Simulation summary

formula	symmetry	system	experimental value	theory	remark	result
HP3-SiS2	-	-0.8% (100) biaxial strain	unstrained SiS2 (I-42d): volume = 21.34 Å³/atom (diffraction)	SG4	-	volume 21.3 Å³/atom
HgCu2SiSe4	I-42m, no. 121	-	-	DFT (LDA)	-	shear modulus (Hill average) 26.66 GPa; Young's modulus (Hill average) 71.73 GPa; elastic constant C11 101.6 GPa; elastic constant C12 67.76 GPa; elastic constant C13 66.16 GPa; elastic constant C33 93.14 GPa
intermetallic MnIr7	Fm-3m, no. 225	-	-	DFT-HSE06	not the ground state; doubtful	shear modulus (Hill average) 205.4 GPa; Young's modulus (Hill average) 512.7 GPa; elastic constant C11 541.5 GPa; elastic constant C12 238.2 GPa; elastic constant C44 251.7 GPa; Poisson's ratio (Hill average) 0.248
Ga5PAsSb3	R3m, no. 160	+1.6% (10-10) biaxial strain	-	DFT-PBEsol	-	lowest optical phonon at the zone centre (negative if imaginary) 34.54 cm⁻¹
GeSi2	Imma, no. 74	-	-	Tersoff (force field)	-	volume 20.8 Å³/atom
sodium barium mercury arsenide NaBaHgAs	F-43m, no. 216	-	-	PET-OMAD-S (machine-learned potential)	-	formation energy -0.62 eV/atom
VSiGe	P3_212, no. 153	-	-	optB88-vdW	doubtful: it includes the strain energy of another functional's geometry	formation energy -0.18 eV/atom
Al5P2As2Sb	Imm2, no. 44	under 4 GPa	-	DFT-r2SCAN	-	theoretical band gap 1.09 eV